[r2SCAN] AlGaO3 (R32): calculated largest energy gap near the Fermi level = 4.960 eV, calculated HOMO-LUMO energy gap ΔEHL = 4.960 eV [experiment: AlGaO3 (alloy, R-3c): band gap 6.45 eV (film, XPS energy-loss onset)]
[PBEsol+D3] zinc-blende CdS: calculated largest energy gap near the Fermi level = 0.985 eV, calculated HOMO-LUMO energy gap ΔEHL = 0.985 eV [experiment: band gap 2.42 eV (sphalerite, 298 K)]
[LDA] ZrTiSe2Te2, I substituting for Se (next to 2 Ti and 1 Zr) in a sheet, 12.5% I: work function φ = 5.2 eV
[PBEsol] LiHS (Pmc21), Mn_Li, dopant: Mn, 12.5%: net spin magnetic moment per cell = 4 μ_B, maximum spin magnetic moment on a single atom = 3.457 μ_B
[PBE] Ga5P2N2As (Cm): calculated band gap Eg = 0.0 eV
[Stillinger-Weber (force field)] Zn3S2Te (R3): B0 = 92 GPa
[r2SCAN] AlSb (F-43m), neutral Sb-on-Al antisite, 54-atom cell, Sb-rich (remark: doubtful: it includes the strain energy of another functional's geometry): formation energy E_f = 1.6 eV
[RPBE] AlInCu2O4 (R-3m), Hg_In, 1 out of 4 (remark: doubtful: a missing or small moment may come from starting with too little spin, or none): net spin magnetic moment per cell = 0.000 μ_B, maximum spin magnetic moment on a single atom = 0.000 μ_B
[PBE] TaVRu2 (P4/mmm): electronic DOS in a window of about ±0.2 eV centered on the Fermi energy = 0.959 states/eV per atom, average vF = 3.533 10⁵ m/s
[PBE] Ag (C2/m), Pt_Ag, dopant: Pt, 3.7% (remark: doubtful: the k-mesh, or the interpolation on it, may be too coarse): electronic DOS in a window of about ±0.4 eV centered on the Fermi energy = 0.270 states/eV per atom
[PBEsol] VSe (P63/mmc), (10-10) face, 12.7 Å slab: magnetic moment per atom = 1.0 Bohr magnetons per atom
[PBE] W3MoS4Te4 (P3m1), neutral Mo interstitial, 36-atom cell, from the pure elements (remark: doubtful: it includes the strain energy of another functional's geometry): formation energy E_f = 2.5 eV
[PBE+D3(BJ)] S (P3121): unit-cell edge length a = 4.269 Å, c-axis length = 4.432 Å, density = 2.283 g/cm3, average nearest-neighbor distance = 2.088 Å, average distance between S and its 2 nearest neighbours = 2.088 Å [experiment: S (α, Fddd): density 2.06 g/cm³]
[PBE] ordered Hf0.2Zr0.8Se2 (R-3m), (0001) face, 15.0 Å slab: work function φ = 4.7 eV
[PBEsol] Al2Ga2P3As (Cm), (010) face, 3.9 Å slab: electron affinity χ = 3.6 eV
[MACE-MPA-0 (machine-learned potential)] Nb2Y5LaO14 (C2/m): average volume per atom = 14 Å^3/atom
[PBEsol] perovskite-type NbRbO3 (Amm2), neutral V_O (next to 1 Nb), simulation box of 30 atoms: calculated largest energy gap near the Fermi level = 1.806 eV, calculated HOMO-LUMO energy gap ΔEHL = 0.000 eV
[PET-OMat-S (machine-learned potential)] B4N3P (Cm): Debye temperature from elastic constants = 1426 K
[PBE+D3] ordered GaP0.5Sb0.5 (Pmn21), (100) face, 8.3 Å slab: electron affinity χ = 3.8 eV
[PBE+D3(BJ)] alpha-SnO: average volume per atom = 17 Å^3/atom [experiment: volume 17.46 Å³/atom (diffraction)]
[AM05] GeSnO4 (Cmmm), neutral Ge vacancy, 24-atom cell: net spin magnetic moment per cell = 4 μ_B, maximum spin magnetic moment on a single atom = 0.482 μ_B
[PET-OMat-S (machine-learned potential)] AlGa3In2P6 (Pm): B0 = 70 GPa
[HSE06] AlBAs2 (R3m): calculated band gap Eg = 1.1 eV
[LDA] Ge5SSeTe3 (Cm), (010) face, 6.2 Å slab: electron affinity χ = 4.4 eV
[r2SCAN] Ge4ZrNbTi2O16 (I222) (remark: doubtful: it includes the strain energy of another functional's geometry): ΔE_mix vs. C222 Ge2ZrTiO8 and C222 Ge2NbTiO8 = 0.234 meV/atom
[PET-OMat-S (machine-learned potential)] BiSnSbTe4 (R3m), neutral Sb_Te (next to 3 Sb and 3 Sn), vs. pure elements, 28 atoms/cell (remark: doubtful: it includes the strain energy of another functional's geometry): formation energy E_f = 0.7 eV
[PBEsol] ordered Ge0.375Si0.625 (Pmm2): unit-cell edge length a = 3.911 Å, b-axis lattice constant = 3.915 Å, c-axis length = 11.03 Å
[PBEsol] Hf3Si2 (P4/mbm): average volume per atom = 18 Å^3/atom
[PBE] Sc2InN3 (P3m1), (11-20) face, 5.2 Å slab: electron affinity χ = 2.6 eV
[PBEsol] InBiS3 (P21/m), (010) face, 7.7 Å slab: VBM depth below vacuum = 5.7 eV
[PBE+D3(BJ)] Sn4S6TeSe (Pm): density = 4.974 g/cm3, average nearest-neighbor distance = 2.603 Å, unit-cell edge length a = 8.746 Å, b-axis lattice constant = 3.760 Å, c-axis length = 8.895 Å, β angle of the conventional unit cell = 94.32 degrees
[MACE-MPA-0+D3(BJ) (machine-learned potential)] Al2GaScN4 (Pm), neutral H_i, biaxial ε∥ = +3% in (010) (parent hex. {11-20}), 32 atoms per cell, pure-element chemical potentials: formation energy E_f = 0.6 eV